| Crystal | Space group | System | Functional | Remark | Result | lab value |
|---|---|---|---|---|---|---|
| indium pyrosilicate | C2/m | +1% equibiaxial strain in (001) | GGA-PBEsol | - | conduction-band effective mass 0.35 mₑ | - |
| KPdIn | F-43m | at 4.5 GPa | GGA-PBE | - | average volume per atom 25.8 Å³ per atom | - |
| intermetallic AuBi2 | P6/mmm | - | SevenNet-l3i5 (machine-learned potential) | doubtful: the cell is unstable against strain in DFT | elastic constant C11 42.50 GPa; elastic constant C12 107.1 GPa; elastic constant C13 26.38 GPa; elastic constant C33 77.56 GPa; elastic constant C44 -12.28 GPa | - |
| ordered Cd3SnSe3.5Te0.5 | Pm | - | DFT-LDA | - | E_form -0.42 eV/atom | - |
| karrooite (magnesium dititanate) | Cmcm | +0.5% equibiaxial strain in (001) | rigid-ion Morse (force field) | - | ΔE vs. the undeformed cell 0.619 meV/atom; average of the two in-plane principal stresses (tension taken as positive) 1.689 GPa | - |
| 4H-germanium carbide | - | - | GGA-PBEsol | - | conduction-band effective mass 0.35 mₑ | - |
| tungstia | P4/nmm | -4.5% (110) biaxial strain, out-of-plane dimension fixed | MACE-MPA-0 (machine-learned potential) | doubtful | lowest Γ-point phonon frequency excluding acoustic modes (imaginary reported as negative) -192.7 cm⁻¹ | - |
| antifluorite disodium telluride | - | - | HSE06 hybrid DFT | - | calculated minimum direct band gap 3.050 eV | - |
| ordered Sn0.25Si0.75 | R3m | [11-20] axis strained uniaxially by +0.5% | AM05 | without LO-TO splitting | highest phonon wavenumber at q = 0 (without LO–TO splitting) 470 cm⁻¹ | - |
| intermetallic MoRu9 | P-6m2 | -1.5% equibiaxial strain in (0001) | GFN1-xTB (tight binding) | - | average volume per atom 14.2 Å³ per atom | - |
| PdRuSi | Amm2 | - | PET-OMat-S (machine-learned potential) | - | average volume per atom 14.2 Å³ per atom | - |
| GeZr3O8 | C222 | - | GGA-PBEsol | - | average volume per atom 13.4 Å³ per atom | GeZr3O8 (I-42m): volume 10.91 Å³/atom (diffraction) |
| MnFeCo2Ni4 | Pmm2 | - | r2SCAN meta-GGA | - | DOS within ~0.2 eV of EF 0.606 states/eV per atom; spin polarization P close to the Fermi level -53.48 %; maximum local spin moment 3.417 μB | - |
| Hf3V2Se8Te2 | P3m1 | - | PBE+D3(BJ) | - | DOS within ~0.4 eV of EF 0.481 states/eV per atom; spin polarization P close to the Fermi level 55.49 %; maximum local spin moment 1.295 μB | - |
| ordered Al0.75Sc0.125In0.125N | R-3m | - | SevenNet-0+D3(BJ) (machine-learned potential) | - | average volume per atom 9.1 Å³ per atom | - |
| intermetallic TaMo | Cmmm | - | TPSS | - | DOS within ~0.4 eV of EF 0.776 states/eV per atom | - |
| CoPdPt2Ge2Si2 | I4mm | - | PW91 | - | DOS within ~0.2 eV of EF 0.211 states/eV per atom | - |
| ErMn10P2 (erbium manganese phosphide) | Immm | - | GGA-PBE | - | unit-cell edge length a 4.644 Å; b 8.001 Å; unit cell dimension c 8.411 Å | - |
| beryllium dichloride | Fm-3m | - | PET-OMAD-S+D3(BJ) (machine-learned potential) | - | structural energy difference relative to the Ibam form 981.9 meV/atom | - |
| cinnabar mercury(II) telluride | - | +2% equibiaxial strain in (0001) | GGA-PBE | without LO-TO splitting | highest phonon wavenumber at q = 0 (without LO–TO splitting) 172 cm⁻¹ | HgTe (zinc blende, F-43m): highest zone-centre phonon 116 cm⁻¹ (film, 1.5 K, resonant Raman scattering) |
| Sn2GePb | Pmm2 | - | MS2 | - | calculated Eg 0.00 eV | - |
| ZrGe3O8 | C222 | -0.5% equibiaxial strain in (001) | GGA-PBE | - | conduction-band effective mass 0.39 mₑ | - |
| ordered Mg0.25Zn0.75S | R3m | - | revTPSS | - | calculated minimum direct band gap 2.461 eV | Mg0.25Zn0.75S (alloy, P63mc): band gap 3.95 eV (film, 300 K, optical transmission) |
| ordered AlIn0.5Ga0.5O3 | R3 | - | DFT-LDA | - | unit-cell edge length a 4.981 Å; unit cell dimension c 13.22 Å; mass density 5.864 g/cm^3; nearest-neighbor distance averaged over all atoms 1.896 Å | - |
| ordered Hf1.5Ti0.5AlC | P3m1 | - | PET-MAD-S 1.6 (machine-learned potential) | - | average volume per atom 15.8 Å³ per atom | - |
| rubidium iodide | P6_3/mmc | P = 1 GPa, initial structure: wurtzite | TPSS | doubtful: it includes the strain energy of another functional's geometry | enthalpy relative to the P63/mmc phase 79.17 meV/atom | - |
| trigonal elemental selenium | P3_221 | - | DFT-LDA | - | directional harmonic mean hole mass ⟨1/mh*⟩⁻¹ 0.221 mₑ | hole mass 1.4 m_e (trigonal, density-of-states) |
| ordered CoGa0.5Al0.5 | P4/mmm | +1.6% (100) biaxial strain, out-of-plane dimension fixed | GGA-PBE | - | DOS within ~0.2 eV of EF 0.565 states/eV per atom; average Fermi velocity 2.480 10⁵ m/s; ΔE vs. the undeformed cell 6.792 meV/atom; average of the two in-plane principal stresses (tension taken as positive) 5.826 GPa | - |
| ZnGeCl6 | R-3 | cell parameters taken from ZnSnCl6 | GGA-PBE | - | conduction-band effective mass 0.58 mₑ | - |
| intermetallic RuFe3Sn4 | R3 | - | GGA-PBE | - | magnetic moment 0.64 μB/atom | - |
| Al5N4As | I-4 | - | GGA-PBEsol | doubtful | directional harmonic mean hole mass ⟨1/mh*⟩⁻¹ 1.642 mₑ | - |
| Al2PAs | R3m | +1.2% biaxial strain in the (0001) plane | GW (G0W0@PBE) | - | calculated minimum direct band gap 2.783 eV | - |